Simulation summary

When zirconium monotelluride (ZrTe) in Fm-3m, #225 is calculated with optB86b-vdW, the density of states within about 0.2 eV of the Fermi level is 1.031 states/eV per atom and the energy relative to the Pnma structure is 391.5 meV/atom.
We ran DFT (PBE) on Pb5SSe4 in I4/mmm, #139 (remark: without LO-TO splitting) and found that its highest zone-center phonon is 177 cm⁻¹.
When trimolybdenum silicide (Mo3Si) in Fm-3m, #225 is calculated with RPBE+SOC, the density of states within about 0.2 eV of the Fermi level is 0.731 states/eV per atom and the mean Fermi velocity is 4.322 10⁵ m/s.
When Zn2SnGeO6 in R3, #146 is calculated with DFT (PBE), the formation energy is -1.41 eV per atom.
We ran DFT (PBE) on HfVO4 in P2_1/c, #14 (remark: doubtful: it includes the strain energy of another functional's geometry) and found that its formation energy is -2.78 eV per atom.
We ran DFT (PBE) on wurtzite cadmium sulphide and found that its hole mass (harmonic mean over directions) is 0.339 m_e, its shear modulus (Hill average) is 17.27 GPa, its Young's modulus (Hill average) is 46.75 GPa, its elastic constant C11 is 77.83 GPa and its elastic constant C12 is 44.40 GPa. Measurements on it find a hole mass of 0.8 m_e (density-of-states), a shear modulus of 15 GPa (hexagonal, polycrystal, 293 K), a Young's modulus of 42 GPa (hexagonal, 293 K, polycrystal average from single-crystal data), a C11 of 84.32 GPa (quoted from Bolef et al.) and a C12 of 52.1 GPa (hexagonal (6mm), single crystal).
We ran DFT (PBE) on WMoO6 in Amm2, #38 (uniaxially strained by +1.5% along [010]) and found that its lowest optical phonon at the zone centre (negative if imaginary) is 84.82 cm⁻¹, its mean electronic relative permittivity is 5.550 and its long-wavelength refractive index (mean over directions) is 2.356.
We ran PET-OMat-S (machine-learned potential) on RuNiSi in F-43m, #216 and found that its lowest optical phonon at the zone centre (negative if imaginary) is 214.8 cm⁻¹.
We ran WC on LaYSc2O6 in Pm, #6 (at a pressure of 3 GPa) and found that its hole mass (harmonic mean over directions) is 2.202 m_e.
We ran MEAM (force field) on wurtzite aluminum nitride in P6_3mc, #186 and found that its volume is 10.4 Å³ per atom. In experiments on AlN (P63mc), the volume is 10.43 Å³/atom (diffraction).
When InLiO in P4/mmm, #123 ((110) in-plane biaxial strain of +4.5%, no out-of-plane cell relaxation) is calculated with DFT-LDA, the theoretical band gap is 0.00 eV.
When Al2NP in R3m (Pm order with 50% unlike pairs) is calculated with AM05 (remark: doubtful: it includes the strain energy of another functional's geometry), the energy relative to the R3m order is -0.016 meV/atom.
We ran WC on RuNi2Al in Fm-3m, #225 and found that its density of states within about 0.2 eV of the Fermi level is 1.452 states/eV per atom, its mean Fermi velocity is 1.419 10⁵ m/s, its spin polarisation near the Fermi level is -43.15 % and its largest spin moment on one atom is 0.453 μB.
When STO (SrTiO3) in Amm2, #38 (-1% isotropic strain within the (010) plane) is calculated with WC, the theoretical band gap is 1.96 eV. Experimentally, unstrained SrTiO3 (perovskite) has a band gap of 3.2 eV (indirect, approximate).
We ran MACE-MPA-0 (machine-learned potential) on RuNbO4 in Cmmm, #65 and found that its volume is 11.7 Å³ per atom.
When Ge2CO2 in I-4m2, #119 (-0.8% isotropic strain within the (001) plane) is calculated with DFT-LDA, the energy relative to the unstrained cell is 1.426 meV/atom and the mean in-plane stress, positive in tension is -2.521 GPa.
When Sr2TiSnO6 in P4/m, #83 (same cell size and shape as Sr2HfSnO6) is calculated with PW91, the theoretical band gap is 1.76 eV.
When VSeO5 in Pnma, #62 is calculated with WC, the magnetic moment is 0.14 μB per atom.
We ran DFT (PBEsol) on hexagonal close-packed rhenium (remark: without LO-TO splitting) and found that its highest zone-center phonon is 118 cm⁻¹.
We ran HSE06 hybrid DFT on Bi3Te2Se in P3m1, #156 (uniaxially strained by -1.5% along [1-100]) (remark: doubtful: the step to a band edge, which was taken from another method's bands, may not hold here) and found that its theoretical smallest direct gap is 0.375 eV.
We ran WC on BaCuGaP2 in I-4m2, #119 and found that its formation energy is -0.65 eV per atom.
When ferrous sulfide (FeS) in P4/nmm, #129 (+1.6% isotropic strain within the (001) plane) is calculated with PBE+D3(BJ), the volume is 15.7 Å³ per atom. In experiments on unstrained FeS (P4/nmm), the volume is 16.98 Å³/atom (diffraction).
When InH2F in P4/mmm (+1.5% uniaxial strain along [001]) is calculated with r2SCAN meta-GGA, the mean transverse strain is -0.149 %.
We ran rigid-ion Morse (force field) on SnGeO4 in Cmmm (+2% biaxial strain in the (001) plane) and found that its volume is 10.9 Å³ per atom.